First-principles data

Task: estimate the AM05 result for hexagonal YbAgGe [P-62m, #189].
Answer: lattice parameter a 7.003 Å and lattice parameter c 4.230 Å
Experimentally, it has a = 7.05, c = 4.14 Å (hexagonal ZrNiAl-type, 300 K, diffraction).

Task: estimate the PBE0 result for c-Zr3N4 [I-43d].
Answer: lattice parameter a 6.742 Å
In experiments on it, a = 6.74 Å (powder).